Calculated properties

Formula	Symmetry	System	experimental value	Theory	Remark	Volume [Å³/atom]
GaHg2CuS4	No. 39	-	-	PBEsol	-	21.6
CuPdAu7	P312	-	-	PBEsol	-	16.4
AlWZr2	No. 123	-	-	optPBE-vdW	-	19.4
V3Se	No. 121	-	-	PBEsol	-	13.3
AlAgPdHf	No. 111	-	-	r²SCAN	-	16.9
Sr2B2O5	Immm	-	Sr2B2O5 (P21/c): volume 13.56 Å³/atom (diffraction)	PBEsol	-	15.6
HfGa2MgO6	No. 146	+3% [0001] uniaxial strain	-	MACE-MPA-0+D3(BJ) (machine-learned potential)	-	10.8
tungsten carbide	No. 129	-	WC (P-6m2): volume 10.32 Å³/atom (diffraction)	r2SCAN-L	-	10.6
Ca2Sr2Sb2Te	No. 139	-	-	r²SCAN	-	39.0
NbBi2LiO6	No. 146	-	-	LDA	-	12.6
Pt2Ni	Cmcm	-	-	PBEsol	-	13.6
Sn3Pb3S4Se2	No. 156	-1% [11-20] uniaxial strain	-	HSE06	doubtful: the cells may differ in a second way, such as a distortion that only some of them made, so their differences needn't come from the stated change	26.7
C10Br22	P-1	-	-	rVV10	-	24.5
Cr4BC	No. 97	(001)-plane biaxial strain: +0.8%	-	r²SCAN	-	9.1
indium monosulfide	No. 58	-	volume 23.29 Å³/atom (diffraction)	r²SCAN	-	24.8
wurtzite zinc telluride	No. 186	wurtzite input cell	volume 27.59 Å³/atom (diffraction)	PET-OMAD-S (machine-learned potential)	-	28.0
CdZnGeSe4	I-4	-4.5% biaxial strain in the (001) plane	-	PBEsol	-	23.7
Bi2AuCuBa4	No. 123	-	-	LDA+U	-	33.1
SnSi5	No. 21	-	-	GFN1-xTB (tight binding)	-	23.3
Ni2AgCu6Sn3	Imm2	at 20 GPa	-	PET-OMAD-S (machine-learned potential)	-	12.4
AuLuSi	No. 187	+1.5% [0001] uniaxial strain	unstrained AuLuSi (P-6m2): volume 18.79 Å³/atom (diffraction)	MS0	-	18.6
In2AsPS6	No. 44	-	-	optPBE-vdW	-	26.2
cadmium diarsenide	No. 98	(110)-plane biaxial strain: +1%	-	WC	-	25.3
W2NbGe2Si4	No. 42	-2.25% [010] uniaxial strain	-	PET-OMat-S (machine-learned potential)	-	14.4
Zn2SnCdO4	No. 10	-	-	r²SCAN	-	12.1
AlCu7	P2/m	-	-	PBEsol	-	11.7
Nb2WTaSi4Sb4	No. 107	-	-	PET-OMat-S (machine-learned potential)	-	18.3
Sn2Si4GeC	Pm	at 4.5 GPa	-	r²SCAN	-	19.9
TaZrK2O6	No. 225	(001)-plane biaxial strain: +1.5%	-	PBEsol	-	13.9
GeSc2S2Te2	Imm2	+0.75% uniaxial strain along [010]	-	PET-MAD-S 1.6 (machine-learned potential)	-	25.4
Y2CBrCl	No. 8	Cm-type ordering	-	r2SCAN+D3(BJ)	-	22.8
AlMg8	No. 139	-	-	LDA	-	21.0